First-principles data

Crystal  Symmetry  Case  observed  Method  Remark  Result
Co2GeMn2Si  Pmc21  -  -  r²SCAN  -  elongation of the crystal's equilibrium form 1.139; flatness of the Wulff polyhedron 1.05; Wulff area fraction of the main facet family 29 %; area-averaged γ of the equilibrium crystal shape (ECS) 1.81 J/m2; formation energy of a 5 nm nanoparticle -0.164 eV/atom; sphericity Ψ of the equilibrium particle shape 0.95
Ag2GeK2S4  Fddd  -  Ag2GeK2S4 (C2/c): volume = 24.66 Å³/atom (diffraction)  r²SCAN  -  average volume per atom 25.0 A^3/atom
CSe3Y4  I4/mmm  -  -  r²SCAN  -  magnetization M 0.00 μB per atom
Al4Dy2PtSi2  I4/mmm  (001) surface plane  -  r²SCAN  -  E_vac − EF 2.63 eV
1:2 ordered perovskite barium magnesium tantalum oxide  -  (10-13) surface plane  -  r²SCAN  -  surface formation energy 1.21 J/m2
Bi4O7  P-1  -  band gap = 1.82 eV (powder, UV-vis diffuse reflectance)  G0W0 with spin-orbit coupling  -  theoretical E_gap 2.35 eV
TiIr  P4/mmm  (212) surface  -  r²SCAN  -  E_vac − EF 4.03 eV
La2Zn7Al  P-4m2  (112) surface  -  r²SCAN  on (112), N next to La, H to La and Zn  r2SCAN activation energy for NH3 dissociation from the gas phase 0.32 eV; activation barrier Ea for NH3(ads) dissociation calculated with the r2SCAN functional 1.20 eV; TS energy for NH3 bond scission calculated with the r2SCAN meta-GGA 0.321 eV
La4Bi3  I-43d  (321) surface  -  r2SCAN+rVV10  -  surface formation energy 0.93 J/m2
Cu3Hg2In3Te8  P-4  -  -  HSE  -  theoretical smallest direct band-gap energy Eg,dir 0.73 eV; theoretical energy gap including spin-orbit interaction 0.47 eV
orthorhombic manganese(II) orthovanadate  -  (010) surface plane  -  r2SCAN+U+rVV10  -  surface formation energy 1.14 J/m2
NiTa  R-3m  (01-18) surface plane  -  r²SCAN  -  surface formation energy 2.84 J/m2
BGe2Ru3Zr3  P-62m  -  -  r²SCAN  -  magnetization M 0.00 μB per atom
GaPtZr6  Pm-3  -  -  r²SCAN  -  density ρ 8.27 g cm⁻³; energy relative to competing phases 42 meV per atom; cohesive energy Ec 5.80 eV/atom; density of states at the Fermi level 1.13 per eV per atom
BaO5RhSr2  Immm  (011) surface plane  -  r²SCAN  -  E_vac − E_VBM 2.54 eV
BaCuSiSr  R3m  -  -  GGA-PBEsol  -  rigidity modulus 11 GPa; Young's modulus 27 GPa
Li2TlBi  Fm-3m  (110) surface  -  r2SCAN+rVV10  -  surface formation energy 0.52 J/m2
As7In8N  F-43m  -  -  r2SCAN+rVV10  -  density ρ 5.76 g cm⁻³; energy relative to competing phases 87 meV per atom; cohesive energy Ec 3.21 eV/atom; density of states at the Fermi level 0.08 per eV per atom
BSc4Se3  Cmmm  -  -  r2SCAN+rVV10  -  elongation of the crystal's equilibrium form 1.07; flatness of the Wulff polyhedron 1.02; Wulff area fraction of the main facet family 67 %; area-averaged γ of the equilibrium crystal shape (ECS) 0.884 J/m2; formation energy of a 5 nm nanoparticle -1.432 eV/atom; sphericity Ψ of the equilibrium particle shape 0.81
Cd3Re(H2PO3)8·4H2O  P1  -  -  r²SCAN  -  ΔHf -1.36 eV/atom
CsDyTe3Zn  Cmcm  -  -  r2SCAN+rVV10  -  compression modulus 23 GPa
Lu2Pd2Sn  P4/mbm  -  -  r²SCAN  -  theoretical E_gap 0.00 eV
AlGa7Gd24O48  Cm  (021) surface plane  -  r²SCAN  -  surface formation energy 1.06 J/m2
CoDySi2  Cmcm  -  -  r²SCAN  -  density ρ 7.21 g cm⁻³; energy relative to competing phases -5 meV per atom; density of states at the Fermi level 0.44 per eV per atom